Computed values

ordered CuGa0.5Al0.5Se0.5S1.5 (P1) by DFT-PBEsol → lowest ω_opt(Γ) (< 0 if imaginary) 73.53 cm⁻¹
Li1 Rh1 Sn1 Zr1 (F-43m) by PET-MAD-S 1.6 (machine-learned potential) → lowest ω_opt(Γ) (< 0 if imaginary) 153.9 cm⁻¹, average lattice thermal conductivity at 300 K 6.285 W/mK, κl,avg (300 K, no isotope scattering) 6.471 W/mK
BaTl2As2 (R-3m) by DFT (r2SCAN) → formation energy per atom -0.6 eV per atom
Ca1 Mg2 P2 (P-3m1), uniaxially strained by -2.4% along [0001] by B3PW91 → calculated Eg^dir 3.563 eV, total energy per atom referenced to zero strain 3.847 meV/atom, stress along the uniaxial loading direction (positive for tension) -2.281 GPa
ordered CdS0.25Se0.75 (Pmn2_1), under 4.5 GPa pressure by hybrid DFT (HSE06) → calculated Eg^dir 1.866 eV
ordered Mg0.25Zn0.75S (C2/m), cell parameters taken from MgCd3S4 by SevenNet-l3i5 (machine-learned potential) → lowest ω_opt(Γ) (< 0 if imaginary) -80.75 cm⁻¹
Ge3 Ni2 Pt1 (P4/mmm) by hybrid DFT (HSE06) → formation energy per atom -0.1 eV per atom
Ca2Rh3As (R-3m), -0.5% biaxial strain in the (0001) plane by DFT-PBEsol → lowest ω_opt(Γ) (< 0 if imaginary) 96.49 cm⁻¹
SnSi3Ge4 (P3m1) by hybrid DFT (HSE06) → lowest ω_opt(Γ) (< 0 if imaginary) 49.65 cm⁻¹
Mg1 N1 Sc1 Y2 (P4/mmm) by DFT (r2SCAN) → average DOS within approximately ±0.2 eV of the Fermi level 0.572 states/eV per atom
Al1 B7 N8 (P3m1), under biaxial strain of -1% in the (0001) plane by MGGAC → calculated energy band gap 3.7 eV
La2SnSe (R-3m) by hybrid DFT (HSE06) (remark: doubtful: it includes the strain energy of another functional's geometry) → formation energy per atom -1.5 eV per atom
ordered Ti0.5Hf0.5CuGe2 (P4mm) by PET-OMat-S (machine-learned potential) → isotropic shear modulus μ (Hill approximation) 63.36 GPa, Young's modulus (Voigt–Reuss–Hill average) 159.9 GPa, elastic constant C11 182.0 GPa, elastic constant C12 84.09 GPa, elastic constant C13 79.24 GPa, elastic constant C33 162.4 GPa
Ir2 Mg3 Rh1 Sn3 (P-62m) by DFT (LDA) → average DOS within approximately ±0.2 eV of the Fermi level 0.460 states/eV per atom
Ag2 As1 Cu1 S4 (I-4) by DFT-PBEsol → elastic constant C44 21.82 GPa, Hill-averaged Poisson ratio 0.384, longitudinal sound velocity vl (polycrystalline) 4.416 km s⁻¹, polycrystalline shear wave velocity 1.919 km s⁻¹, Debye temperature (elastic) 236.5 K
Au4CuIn (C2/m), on the lattice of Au4AgIn by SOGGA → average DOS within approximately ±0.2 eV of the Fermi level 0.340 states/eV per atom
Au3Cu5 (Cmmm), at 9 GPa by DFT (r2SCAN) → volume 13 Å^3/atom
Ag1 Ge1 S2 Se1 (C2/m) by optB88-vdW → volume 24 Å^3/atom
KAgGeCl6 (F-43m) by DFT (r2SCAN) → formation energy per atom -1.1 eV per atom
ordered Mg0.125Cd0.25Zn0.625Te (P3m1) by PET-OMat-S+D3(BJ) (machine-learned potential) (remark: without LO-TO splitting) → highest-frequency Γ mode without LO–TO splitting 286 cm⁻¹
Sc3 Sn1 (P6_3/mmc) by DFT (LDA) → volume 21 Å^3/atom
ordered Ta0.5Nb0.5WMo4 (P-1), +2.4% biaxial strain in (100), no Poisson relaxation by DFT-PBEsol → lowest ω_opt(Γ) (< 0 if imaginary) 113.8 cm⁻¹
ZrAgAl (P-6m2), -1.5% uniaxial strain along [0001] by MACE-MPA-0 (machine-learned potential) (remark: without LO-TO splitting) → highest-frequency Γ mode without LO–TO splitting 282 cm⁻¹
YAg3Ge (P4mm) by hybrid DFT (HSE06) → lowest ω_opt(Γ) (< 0 if imaginary) 87.71 cm⁻¹
indium orthophosphate (Cmmm), +5.4% [010]/[100] shear strain by PBEsol+D3(BJ) → calculated Eg^dir 1.173 eV
Ba2 Cu1 Ir1 (R3m) by optPBE-vdW → lowest ω_opt(Γ) (< 0 if imaginary) 57.36 cm⁻¹
Sc1 Sn1 Te1 (P4/nmm), under 4 GPa pressure by DFT (LDA) (remark: without LO-TO splitting) → highest-frequency Γ mode without LO–TO splitting 225 cm⁻¹
NaCeS2 (R-3m) by DFT-PBEsol → length of lattice vector a 4.078 Å, c 19.71 Å, density 3.989 g/cc, average nearest-neighbour interatomic distance 2.840 Å, average distance from Na to its 6 nearest neighbors 2.935 Å
Nb1 O4 Sb1 (Cmc2_1), under biaxial strain of +0.8% in the (001) plane by DFT-PBEsol → volume 14 Å^3/atom; vs experiment: unstrained Nb1 O4 Sb1 (Pna21): volume = 13.47 Å³/atom (diffraction)
Ag2HfBr4Cl2 (C2/m) by PET-OMAD-S+D3(BJ) (machine-learned potential) → bulk elastic modulus 24 GPa
scheelite-type CaMoO4 (I41/a), -1% biaxial strain in the (001) plane by DFT-PBEsol → total energy per atom referenced to zero strain 1.413 meV/atom, average in-plane stress (tensile positive) -1.811 GPa
ordered BaZnSi0.5Ge0.5 (P-6m2), cell parameters taken from Ba2Zn2SiSn by hybrid DFT (HSE06) → calculated energy band gap 0.0 eV